First-principles data

Within PBE+D3(BJ), a neutral antimony vacancy (3-fold site) in ordered BiSbS$_{1.5}$Te$_{1.5}$ in Cm (30-site supercell) (remark: doubtful: the moment doesn't fit the electron count, so bands are partly filled on this k-mesh) is found to have a total magnetization of the cell of 0.616 Bohr magnetons and a largest atomic spin magnetic moment of 0.084 Bohr magnetons. The (11$\bar{2}$0) surface plane of ordered HgS$_{0.5}$Se$_{0.5}$ in P3m1 (8.5 Å thick layer) was studied in HSEsol, where its E$_{vac}$ − E$_{CBM}$ equals 4.53 eV. The (110) surface plane of rock-salt tin telluride in Fm$\bar{3}$m (6.8 Å thick layer) was studied in MS2, where its workfunction equals 4.41 eV. In experiments on SnTe (cubic, Fm-3m), the work function is 5.4 eV (298 K). Cr in Im-3m was studied in ADP (force field), where its cell volume per atom equals 11.9 Å^3/atom. In the lab, it shows a volume of 11.99 Å³/atom (diffraction). Within HSE06 hybrid DFT, the (11$\bar{2}$0) surface plane of ordered In$_{0.5}$Al$_{0.5}$As$_{0.5}$Sb$_{0.5}$ in R3m (4.4 Å thick layer) is found to have an E$_{vac}$ − E$_{CBM}$ of 3.45 eV. Within DFT (PBE), the (10$\bar{1}$0) surface plane of wurtzite cadmium oxide in P6$_{3}$mc (12.4 Å thick layer) is found to have an E$_{vac}$ − E$_{CBM}$ of 5.15 eV. Within optB86b-vdW, an isolated sheet of yttrium chloride in C2/m (1-layer) is found to have an ionization energy of 8.43 eV. ordered MoS$_{1.5}$Te$_{0.5}$ in Cm was studied in r2SCAN+D3(BJ), where its calculated lowest direct band-gap energy E$_{dir}$ equals 1.434 eV. Within r2SCAN meta-GGA, the (010) surface plane of NiZnS$_{4}$ in P2$_{1}$/c (8.6 Å thick layer) is found to have a workfunction of 4.92 eV. Within r2SCAN meta-GGA, Ga$_{6}$PNAs$_{3}$Sb in Cm (remark: doubtful: it includes the strain energy of another functional's geometry) is found to have a ΔH$_{f}$ of -0.28 eV/atom. Within r2SCAN+rVV10, In3Ga5Te3Se5 in P3m1 is found to have a calculated width of the largest electronic gap close to E$_{F}$ of 0.226 eV and a calculated occupied-unoccupied gap of 0.226 eV. ordered Hf$_{0.5}$Zr$_{0.5}$SeTe in P3m1 was studied in DFT-LDA (remark: doubtful: it includes the strain energy of another functional's geometry), where its ΔH$_{f}$ equals -1.07 eV/atom. In$_{6}$Ga$_{6}$AsP$_{2}$Sb$_{9}$ in P1 was studied in PET-MAD-S 1.6+D3(BJ) (machine-learned potential), where its VRH shear modulus G equals 27.09 GPa, its polycrystalline Young's modulus (Hill) equals 69.07 GPa, its maximum zone-centre vibrational frequency of the computational cell equals 320.4 cm⁻¹, its alloy formation enthalpy from the Cm parent compounds In$_{2}$Ga$_{2}$AsSb$_{3}$ and In$_{2}$Ga$_{2}$PSb$_{3}$ equals -0.021 meV atom⁻¹, its ν (Hill average) equals 0.275 and its H$_{V}$ (empirical estimate) equals 4.091 GPa. ordered In$_{0.25}$Ga$_{0.75}$Se$_{0.5}$S$_{0.5}$ in P3m1 was studied in PBE+D3(BJ), where its lattice parameter a equals 3.747 Å and its unit-cell parameter c equals 15.90 Å. The (0001) surface plane of rh-indium oxide (9.8 Å thick layer) was studied in r2SCAN meta-GGA, where its mean nearest-neighbour (NN) spacing equals 2.081 Å, its z$_{max}$ − z$_{min}$ of the slab's atomic positions equals 7.543 Å and its shortest interatomic distance d$_{min}$ equals 1.991 Å. HfZr3N4 in Pm-3m was studied in r2SCAN meta-GGA, where its D$_{calc}$ equals 8.848 g/cm3, its mean nearest-neighbour (NN) spacing equals 2.284 Å, its lattice parameter a equals 4.569 Å, its avg. distance from Zr to its 6 NNs equals 2.284 Å and its avg. distance from Hf to its 6 NNs equals 2.284 Å. Within revPBE, IrCo2Ni in Pmmm (remark: not the ground state) is found to have an electronic density of states near the Fermi level (within about 0.2 eV) of 1.513 states/eV per atom, a mean magnitude of the group velocity on the Fermi surface of 2.422 10⁵ m/s, a near-E$_{F}$ spin polarization of -28.72 % and a largest atomic spin magnetic moment of 1.611 Bohr magnetons. The (10$\bar{1}$0) surface plane of wurtzite gallium arsenide in P6$_{3}$mc (13.9 Å thick layer) was studied in PBE+D3(BJ), where its ionization energy equals 4.70 eV. As measured, GaAs (F-43m) has an ionisation energy of 5.5 eV (photoemission threshold). Within DFT (PBE), the (001) surface plane of rock-salt lithium bromide in Fm$\bar{3}$m (16.2 Å thick layer) (remark: doubtful: it includes the strain energy of another functional's geometry) is found to have a surface energy γ of 0.07 J/m2. A (110) film of Na2Te (about 8 Å thick, with Li for the outermost Na) was studied in HSE06@PBE, where its calculated bandgap equals 2.80 eV. Within DFT (PBEsol), a neutral selenium-on-antimony antisite (next to 1 Se and 5 Te) in a sheet of BiSb$_{3}$Se$_{3}$Te$_{3}$ (20-site supercell) is found to have a thickness t measured between outermost atomic centres of 7.438 Å, a mean outward NN displacement Δr around the defect of 0.062 Å and a largest host-atom relaxation distance of 0.400 Å. CeFeSi in P4/nmm was studied in DFT (PBE), where its net spin moment equals 0.11 μB per atom. The (110) surface plane of B2 TiZn (4.4 Å thick layer) was studied in DFT (PBE) (remark: doubtful: it includes the strain energy of another functional's geometry), where its surface energy γ equals 1.68 J/m2. arsenic triselenide in C2/m was studied in DFT-LDA, where its hole effective mass (harmonic mean over directions) equals 0.220 m₀. SnPbS$_{2}$ in P4/mmm was studied in SevenNet-l3i5 (machine-learned potential), where its cell volume per atom equals 26.0 Å^3/atom. Within PBE+D3(BJ), the (11$\bar{2}$0) surface plane of sodium bismuth sulfide in R$\bar{3}$m (6.0 Å thick layer) (remark: doubtful: it includes the strain energy of another functional's geometry) is found to have a surface energy γ of 0.93 J/m2. A substitutional arsenic impurity at the germanium site (next to 2 Pb and 2 Si) in PbSi$_{2}$Ge$_{3}$ in Imm2 (16.7% As doping) was studied in DFT (PBEsol), where its lattice parameter a equals 4.032 Å, its b-axis length equals 12.26 Å, its unit-cell parameter c equals 5.880 Å, its mean dopant–neighbour distance over the 4 closest atoms equals 2.586 Å and its per-atom volume change ΔV/V$_{0}$ equals 0.518 %. Within vdW-DF, Ti$_{2}$HfCN$_{2}$ in P$\bar{3}$m1 is found to have an electronic density of states near the Fermi level (within about 0.4 eV) of 0.326 states/eV per atom. Within DFT (PBEsol), the (001) surface plane of Ti$_{3}$CN$_{2}$ in Immm (4.5 Å thick layer) is found to have a mean nearest-neighbour (NN) spacing of 2.065 Å, a z$_{max}$ − z$_{min}$ of the slab's atomic positions of 2.937 Å and a shortest interatomic distance d$_{min}$ of 2.033 Å. KRbHg$_{7}$ in P3m1 was studied in optB86b-vdW, where its cell volume per atom equals 30.1 Å^3/atom. Within rev-vdW-DF2, PtPBr in P3m1 is found to have an electronic density of states near the Fermi level (within about 0.4 eV) of 0.175 states/eV per atom. Within DFT (PBEsol), the (001) surface plane of rutile (titanium dioxide) (8.9 Å thick layer) (remark: doubtful: it includes the strain energy of another functional's geometry) is found to have a surface energy γ of 1.26 J/m2. Experiment gives TiO2 (rutile, P42/mnm) a mean surface energy of 2.2 J/m² (calorimetry).